crystal; space group; case; functional; remark; result; experimental value
orthorhombic TiRh2; Cmmm, #65; -; GGA-PBEsol; -; resistivity ρ at 300 K 18.0 uOhm cm; -
Ba3O2Te; P-3m1; -; r²SCAN; -; me* 0.47 m_e; -
In2AlNAs2; I-4m2; -0.5% biaxial strain in the (001) plane; GGA-PBEsol; without LO-TO splitting; highest optical phonon frequency at Γ 423 1/cm; -
orthorhombic MoWO5; Amm2, #38; -; MACE-MPA-0 (machine-learned potential); -; softest optical mode frequency at q = 0 (negative if unstable) 69.47 1/cm; -
rhombohedral ZnInAsTe; R3m, #160; -; HSE06; -; cell volume per atom 28.7 Å³/atom; -
trigonal Sr2CdI6; P-31m, #162; at 3 gigapascals; B1WC; -; computed direct band gap 3.057 eV; -
monoclinic V3Co2Ir; C2/m, #12; -; r²SCAN; -; heat of formation -0.21 eV atom⁻¹; -
rhombohedral MgCd2WO6; R3, #146; -; r²SCAN; -; heat of formation -2.07 eV atom⁻¹; -
Nb2CSb; P63/mmc; on the lattice of Hf2CSb; GGA-PBEsol; -; computed bandgap 0.00 eV; -
2H-GaSb; -; -; GGA-PBEsol; without LO-TO splitting; highest optical phonon frequency at Γ 220 1/cm; GaSb (zinc blende, F-43m): highest zone-centre phonon 225.6 cm⁻¹ (Raman scattering)
Zr2ZnAl3; R-3m; -; SCAN+rVV10; -; computed bandgap 0.00 eV; -
SrMg2In3Pd2; Cm; -; GGA-PBEsol; -; bulk modulus 60 GPa; -
triclinic K3ZnF6; P-1, #2; +1.5% equibiaxial strain in (001); r²SCAN; -; "ΔE vs. the undeformed cell 0.529 meV atom⁻¹; mean in-plane stress σ∥ (positive = tensile) 0.334 GPa"; -
tetragonal BeMgZn2Te4; P-42m, #111; -; r2SCAN+D3(BJ)-ATM; -; static dielectric constant κ 9.2; -
rhombohedral Cs2RbSbF6; R3, #146; -; GGA-PBEsol; -; cell volume per atom 22.1 Å³/atom; -
rhombohedral Pb5SSe3Te; R3m, #160; -; AM05; -; computed bandgap 0.45 eV; -
rhombohedral In2CoNiSb2; R3m, #160; +1% equibiaxial strain in (10-10), other strain components zero; r2SCAN+rVV10; -; "density of electronic states g(E) within roughly 0.2 eV on either side of the Fermi level 0.306 states/eV per atom; ΔE vs. the undeformed cell 2.843 meV atom⁻¹; mean in-plane stress σ∥ (positive = tensile) 2.240 GPa"; -
monoclinic TlPF4; C2, #5; -; SevenNet-l3i5 (machine-learned potential); -; heat of formation -2.18 eV atom⁻¹; -
orthorhombic VRuIr2O8; Immm, #71; -; PET-OMat-S (machine-learned potential); -; cell volume per atom 10.8 Å³/atom; -
Ta2Nb3VAsP5; Cm; -; SevenNet-0 (machine-learned potential); -; heat of formation -0.83 eV atom⁻¹; -
tetragonal K2CrH5; P4/mmm, #123; -; GGA-PBEsol; -; largest single-site spin moment (m_max) 2.274 μ_B; -
Lu2B3C; Imm2; -; PET-OMAD-S (machine-learned potential); -; "Hill shear modulus 259.3 GPa; Hill-averaged Young's modulus 486.4 GPa; Voigt-Reuss-Hill Poisson ratio ν_VRH -0.062; polycrystalline P-wave velocity 6.793 km/s; polycrystalline transverse sound velocity 4.942 km/s; Debye temperature (elastic) 730.5 K"; -
tetragonal ordered Mg2Sn0.5Ge0.5; P4/mmm, #123; -; PET-OMAD-S (machine-learned potential); -; "Hill shear modulus 28.27 GPa; Hill-averaged Young's modulus 70.04 GPa; maximum phonon frequency at Γ (simulation cell) 294.1 1/cm; enthalpy of mixing ΔH_mix from the Fm-3m end members Mg2Ge and Mg2Sn 14.24 meV atom⁻¹; Voigt-Reuss-Hill Poisson ratio ν_VRH 0.239; polycrystalline P-wave velocity 4.921 km/s"; -
Sc2Br4ICl; Cm; -; r2SCAN+D3(BJ); -; cell volume per atom 31.3 Å³/atom; -
zinc-blende BP; -; -3% equibiaxial strain in (110); Hartree-Fock; -; computed direct band gap 10.43 eV; BP (F-43m): smallest direct gap 4.25 eV (film, photo- and electroreflectance)
tetragonal MnGaGe; P4/nmm, #129; uniaxial strain ε = -0.8% along [100]; GGA-PBEsol; -; cell volume per atom 14.4 Å³/atom; -
inverse Heusler Ti2CoGa; -; -; LDA; -; cell volume per atom 13.2 Å³/atom; -
orthorhombic Ta2O5; Cmmm, #65; +1.6% equibiaxial strain in (010); r²SCAN; -; cell volume per atom 14.1 Å³/atom; unstrained Ta2O5 (Pmmm): volume 12.73 Å³/atom (diffraction)
rhombohedral GeBi2Se4; R-3m, #166; -; optB86b-vdW; -; heat of formation -0.35 eV atom⁻¹; -
TaRu5Si4; P4/mmm; -; HSE06; doubtful; softest optical mode frequency at q = 0 (negative if unstable) -51.77 1/cm; -
rhombohedral Ti3Mo2Si2C7; R3m, #160; -; HSE06; -; computed bandgap 0.00 eV; -
tetragonal ordered MgS0.2Se0.8; I4/mmm, #139; -1.5% equibiaxial strain in (001); GGA-PBEsol; without LO-TO splitting; highest optical phonon frequency at Γ 307 1/cm; -